DFT results

DFT-PBE gives Zn3CdMgO5 [R3m] (biaxial ε∥ = +3%, (10-10) plane) a calculated Eg (direct) of 0.387 eV.

GLLB-SC predicts that PbMgS2 [Pmmn] has a calculated Eg (direct) of 2.549 eV.

HSE06@PBE gives Zr2AlTlO6 [Amm2] (in the unit cell of TlGaZr2O6) a calculated Eg (direct) of 3.840 eV.

DFT-PBE predicts that silicon [I-43m] has a calculated Eg (direct) of 1.446 eV. Measurements on Si (Fd-3m) find a smallest direct gap of 3.48 eV.

r²SCAN+rVV10 gives an atomically thin sheet of BiSbTe3 (+3.2% equibiaxial in-plane strain) a calculated Eg (direct) of 1.144 eV.

DFT-r2SCAN gives GaB3N2P2 [Pmm2] (in the unit cell of GaB3N2As2) a calculated Eg (direct) of 1.346 eV.

PBE0+D3(BJ) predicts that Zn3MgO4 [P3m1] (+2.4% (0001) biaxial strain, out-of-plane dimension fixed) has a calculated Eg (direct) of 3.426 eV. In experiments on Zn3MgO4 (alloy, P63mc), the band gap is 3.83 eV (film, optical absorption).

PBE0@PBE predicts that NbTaK2O6 [Amm2] has a calculated Eg (direct) of 4.731 eV.